First-principles data

Au3Cu (space group I4/mmm), +2.4% biaxial strain in the (100) plane; EAM (force field); volume: 15.4 Å³ per atom; vs observed: unstrained Au3Cu (Pm-3m): volume 17.07 Å³/atom (diffraction)
TiWGeSi3 (space group P4mm); PET-OMAD-S (machine-learned potential); volume: 14.0 Å³ per atom
Sc2SbBi (space group P63/mmc), at 1 GPa; r2SCAN+SOC; volume: 26.1 Å³ per atom
SrAu4Sb (space group F-43m); HSE; volume: 21.7 Å³ per atom
AgNaSn2Cl6 (space group R3); GGA-PBEsol; volume: 27.4 Å³ per atom
HfMo2O (space group Cmmm, No. 65); LAK; volume: 15.1 Å³ per atom
NbNiCuAl (space group P63mc, No. 186); DFT-LDA; volume: 13.3 Å³ per atom
NaSrP (space group P4/nmm, No. 129); PET-OMat-S (machine-learned potential); volume: 33.3 Å³ per atom
Na2MgSiS4 (space group I-42m, No. 121); MACE-MPA-0 (machine-learned potential); volume: 20.7 Å³ per atom
V2MoO8 (space group Cmm2, No. 35), +1% strain applied along the [100] axis; GGA-PBEsol; volume: 12.9 Å³ per atom; vs observed: unstrained V2MoO8 (Cmm2): volume 13.18 Å³/atom (diffraction)
SrPdO3 (space group C2/m, No. 12), +2% equibiaxial strain in (010); r²SCAN; volume: 13.9 Å³ per atom
Ga3AlAs2Bi2 (space group Cmm2); r²SCAN; volume: 27.2 Å³ per atom
AlB2As3 (space group P3m1, No. 156); DFT-LDA; volume: 16.1 Å³ per atom
MoZn3 (space group Pmm2); GGA-PBEsol; volume: 14.3 Å³ per atom
CaLa3Cd4Si4 (space group C2/m, No. 12); r²SCAN; volume: 24.8 Å³ per atom
KF2 (space group I4/mmm, No. 139); r²SCAN; volume: 16.3 Å³ per atom
La2Ag3Zn (space group Cm, No. 8); HSE; volume: 24.3 Å³ per atom
ordered SrTe0.25Se0.75 (space group P4/mmm, No. 123); SevenNet-l3i5 (machine-learned potential); volume: 33.0 Å³ per atom
Hf2ZrN (space group Immm); HSE; volume: 17.7 Å³ per atom
ordered PbGe0.5Sn0.5 (space group Pmm2, No. 25); GGA-PBEsol; volume: 34.8 Å³ per atom
Ga2AlNAs2 (space group Cm, No. 8); PET-OMat-S (machine-learned potential); volume: 19.5 Å³ per atom
Cu2CdGeSeTe3 (space group Cm, No. 8); GGA-PBEsol; volume: 26.5 Å³ per atom
ordered Zn0.5Mg0.5O (space group Pmmn, No. 59); r²SCAN; volume: 9.5 Å³ per atom
TiCd2 (space group P4/nmm, No. 129); r²SCAN; volume: 19.5 Å³ per atom
WRu2Cu (space group Fm-3m, No. 225); r²SCAN; volume: 13.7 Å³ per atom
PtCd2 (space group Fm-3m, No. 225); GGA-PBEsol; volume: 21.1 Å³ per atom
ordered HgS0.25Se0.25Te0.5 (space group I-42m, No. 121); r2SCAN+D3(BJ)-ATM; volume: 31.1 Å³ per atom
hexagonal TaSi2; HSE; volume: 14.4 Å³ per atom; vs observed: volume 14.47 Å³/atom (diffraction)
CoN (space group F-43m), at 9 GPa; rSCAN; volume: 9.1 Å³ per atom
ScNi4Ga (space group Cmmm, No. 65); HSE03; volume: 13.1 Å³ per atom
TaPtAl2 (space group Cmmm, No. 65); HISS; volume: 15.3 Å³ per atom
HgHfF6 (space group R-3); GGA-PBEsol (remark: doubtful); volume: 18.5 Å³ per atom